At the DFT-PBEsol level, Hg3S2Te in No. 160 shows a computed E_gap of 0.00 eV.

At the DFT-PBEsol level, wolframite-type MgWO4 in P2/c (-0.8% biaxial strain in the (001) plane) shows an E_strained − E_unstrained of 1.138 meV/atom and a mean in-plane stress (negative in compression) of -2.121 GPa.

At the N12 level, Sn3Pb3S4Se2 in No. 156 (-1% uniaxial strain along [0001]) shows a volume of 26.0 Å³ per atom.

At the DFT-PBEsol level, α-silver gallate in No. 166 (-3% uniaxial strain along [0001]) shows a volume of 11.8 Å³ per atom. In the lab, unstrained AgGaO2 (Pna21) shows a volume of 13.59 Å³/atom (293 K, diffraction).

At the HSE06+D3(BJ) level, nickel monotelluride (NiTe) in No. 166 (+1% uniaxial strain along [1-100]) shows a computed E_gap of 0.00 eV.

At the PET-OMAD-S (machine-learned potential) level, MoV2TaC4 in Pmm2 shows a polycrystalline shear modulus in the Voigt-Reuss-Hill approximation of 160.7 GPa, a VRH-averaged elastic modulus E of 408.9 GPa, a Poisson's ratio (Voigt–Reuss–Hill average) of 0.272, a polycrystalline longitudinal elastic wave velocity vl of 7.504 km s⁻¹, a polycrystalline transverse sound velocity of 4.198 km s⁻¹ and a ΘD (elastic) of 652.0 K.

At the DFT-PBEsol level, TiSrSi2O7 in No. 63 (+1.5% uniaxial strain along [001]) (remark: without LO-TO splitting) shows a top zone-centre optical mode of 1224 cm^-1.

According to SevenNet-0 (machine-learned potential), Zn6CdS7 in No. 160 (remark: without LO-TO splitting) has a top zone-centre optical mode of 301 cm^-1.